Calculated properties

According to PET-OMat-S (machine-learned potential), triclinic Li4GeO4 (P-1, #2) (biaxially strained by -2% in the (001) plane) has an average volume per atom of 9.9 Å³ per atom. Experimentally, unstrained Li4GeO4 (Cmcm) has a volume of 9.60 Å³/atom (diffraction).
According to GGA-PBEsol, orthorhombic NbPtNi (Imm2, #44) has an average volume per atom of 14.2 Å³ per atom.
At the GGA-PBEsol level, monoclinic RuCo (C2/m, #12) (uniaxial strain ε = +2.25% along [010]) shows a net magnetization of 0.51 Bohr magnetons per atom.
According to BLYP, Sc2Se3 (Pnma) (+1% biaxial strain in the (100) plane) has a calculated energy gap of 0.38 eV. Experiment gives unstrained Sc2Se3 (Fddd) a band gap of 2.13 eV.
According to PBE+U, orthorhombic SrCaTi2O6 (Imm2, #44) (at the lattice parameters of SrCaZr2O6) has a calculated energy gap of 2.49 eV.
According to MACE-MPA-0 (machine-learned potential), tetragonal Sr2RuNbO6 (P4/mmm, #123) (at p = 3 GPa) has an average volume per atom of 12.9 Å³ per atom.
According to revPBE, B2 MgLi has an average volume per atom of 20.9 Å³ per atom.
According to PBE+U, orthorhombic K4CdMn3F12 (Cmmm, #65) has a net magnetization of 0.25 Bohr magnetons per atom.
According to r²SCAN, In2Ga2Se3Te (P3m1) (remark: doubtful: the gap is so narrow that the bands may be inverted) has an electron effective mass m* of 0.08 m_0.
According to LDA, monoclinic HMnO2 (P2_1/c, #14) (uniaxial strain ε = -1.5% along [100]) has an average volume per atom of 6.8 Å³ per atom. In the lab, unstrained HMnO2 (Pnma) shows a volume of 8.72 Å³/atom (diffraction).
At the r²SCAN level, cubic ordered Ta0.5Nb0.5W (F-43m, #216) (at p = 12 GPa) shows a density of states within about 0.2 eV of the Fermi energy of 0.633 states/eV per atom and a Fermi-surface average of v_F of 7.386 10⁵ m/s.
According to r²SCAN, hexagonal FeRhGe (P-62m, #189) has a net magnetization of 1.00 Bohr magnetons per atom.
According to LDA, YSiGeNbO8 (I-4m2) has a directionally averaged hole effective mass (harmonic mean) of 2.833 m_0, a VRH shear modulus G of 92.50 GPa, an E_Hill of 243.1 GPa, an elastic stiffness constant C11 of 397.5 GPa and an elastic stiffness constant C12 of 76.92 GPa.
According to GGA-PBE, trigonal HfRuTiN3 (P3m1, #156) (at the lattice parameters of HfZrTiN3) has a density of states within about 0.2 eV of the Fermi energy of 0.586 states/eV per atom, a directionally averaged bare plasma frequency of 2.642 eV, a free-carrier plasma energy in the ab plane of 3.065 eV, a Drude plasma frequency for light polarized along c of 1.466 eV, a ρ_0λ averaged over transport directions of 16.25 10⁻¹⁶ Ω m² and a basal-plane ρλ of 12.59 10⁻¹⁶ Ω m².
According to r²SCAN, trigonal CdHgSeTe (P3m1, #156) (remark: doubtful: it includes the strain energy of another functional's geometry) has a heat of formation of -0.42 eV atom⁻¹.
According to PBE+U, brookite TiO2 has an electron effective mass m* of 1.51 m_0. When TiO2 (anatase, I41/amd) is measured, the electron mass is 1 m_e (single crystal).